With HSE06, we obtain for BaGe2O5 (barium digermanate) (Cmce, No. 64) a calculated min. direct gap of 3.97 eV, a ρ_calc of 6.12 g cm⁻³ and an energy relative to the most stable decomposition products of 59 meV per atom.
With HSE06, we obtain for BaNd2CoO5 (Immm, No. 71) (remark: 4f levels left out) a calculated min. direct gap of 3.03 eV.
Calculations on NdAlGe2O7 (P2_1/c, No. 14) with HSE06 (remark: 4f levels left out) yield a calculated min. direct gap of 5.69 eV.
Calculations on Sc3RhO6 (R-3, No. 148) with HSE06 yield a calculated min. direct gap of 3.85 eV.
With HSE06, we obtain for LaTaON2 (P1) a calculated min. direct gap of 2.27 eV and a calculated electronic band gap Eg with SOC included of 2.24 eV. Experiment gives LaTaON2 (alloy, C2/m) a band gap of 1.9 eV (optical measurement). Experiment gives LaTaON2 (alloy, Imma) a band gap of 2.0 eV (optical measurement).
Calculations on Sr3MoN4 (C2/c, No. 15) with HSE06 yield a calculated min. direct gap of 3.01 eV.
Calculations on YSbSe3 (Pnma, No. 62) with HSE06+D3 yield a calculated min. direct gap of 1.37 eV, a calculated electronic band gap Eg with SOC included of 1.23 eV, a ρ_calc of 5.51 g cm⁻³ and an energy relative to the most stable decomposition products of 55 meV per atom.
Calculations on ordered Mg0.75Zn0.25Se (Pmn2_1, No. 31) with HSE06 yield a calculated min. direct gap of 3.39 eV and a calculated electronic band gap Eg with SOC included of 3.26 eV.
Calculations on La2Ti2O7 (lanthanum dititanate) (Cmc2_1, No. 36) with HSE06 yield a calculated min. direct gap of 4.71 eV, a calculated electronic band gap Eg with SOC included of 4.54 eV, a ρ_calc of 5.80 g cm⁻³ and an energy relative to the most stable decomposition products of 8 meV per atom. In the lab, La2Ti2O7 (P21) shows an optical gap of 4.0 eV. In the lab, La2Ti2O7 (monoclinic layered perovskite, P21) shows a density of 5.78 g/cm³ (theoretical density from unit cell).
Calculations on In6Se7 (P2_1/m, No. 11) with HSE06 yield a calculated min. direct gap of 0.31 eV and a calculated electronic band gap Eg with SOC included of 0.30 eV. As measured, In6Se7 (P21/m) has a smallest direct gap of 0.81 eV (20 K, microthermoreflectance) and a band gap of 0.34 eV (monoclinic, In6Te7 type, indirect).
With HSE06, we obtain for Gd3Y13O24 (P1, No. 1) a calculated min. direct gap of 5.54 eV.
With HSE06, we obtain for CdSnSbAs (Cc, No. 9) a calculated min. direct gap of 0.18 eV.
With HSE06, we obtain for CuIn5Se8 (P-42m, No. 111) a calculated min. direct gap of 1.12 eV and a calculated electronic band gap Eg with SOC included of 1.05 eV. Measurements on CuIn5Se8 (P-42m) find a band gap of 1.32 eV (film).
Calculations on AgInSiSe4 (I-4, No. 82) with HSE06 yield a calculated min. direct gap of 2.47 eV.
With HSE06, we obtain for Sr2GeO4 (strontium orthogermanate) (P2_1/c, No. 14) a calculated min. direct gap of 5.52 eV and a calculated electronic band gap Eg with SOC included of 5.52 eV.
Calculations on ordered Ba1.75Sr1.25MoN4 (P2_1, No. 4) with HSE06 yield a calculated min. direct gap of 3.09 eV.
Calculations on CdSnTeO6 (P312) with HSE06 yield a calculated min. direct gap of 3.76 eV, a calculated electronic band gap Eg with SOC included of 3.31 eV, a ρ_calc of 6.47 g cm⁻³ and an energy relative to the most stable decomposition products of 22 meV per atom.
With HSE06, we obtain for RaInAlSe4 (P4/nbm, No. 125) a calculated min. direct gap of 2.88 eV and a calculated electronic band gap Eg with SOC included of 2.53 eV.
With HSE06, we obtain for alpha-Sr2V2O7 (P-1) a calculated min. direct gap of 5.10 eV. Measurements on it find a band gap of 2.97 eV (powder, UV-visible absorption edge).
With HSE06, we obtain for ZnPo (zinc polonide) (F-43m, No. 216) a calculated min. direct gap of 0.42 eV, a calculated electronic band gap Eg with SOC included of 0.00 eV, a ρ_calc of 7.10 g cm⁻³ and an energy relative to the most stable decomposition products of -366 meV per atom. Experiment gives it a density of 7.2 g/cm³ (sphalerite).
With HSE06, we obtain for Cs2MgTe2 (Ibam) a calculated min. direct gap of 3.26 eV and a calculated electronic band gap Eg with SOC included of 2.97 eV.
With r²SCANh, we obtain for YInTe2 (R-3m, No. 166) a calculated min. direct gap of 1.49 eV, a calculated electronic band gap Eg with SOC included of 0.55 eV, a ρ_calc of 5.57 g cm⁻³ and an energy relative to the most stable decomposition products of 26 meV per atom.
Calculations on CuMg2GaS4 (I-42m, No. 121) with HSE06 yield a calculated min. direct gap of 3.01 eV and a calculated electronic band gap Eg with SOC included of 3.00 eV.
With HSE06, we obtain for Ag4Hg3Sn2Se9 (P1, No. 1) a calculated min. direct gap of 1.00 eV and a calculated electronic band gap Eg with SOC included of 0.95 eV.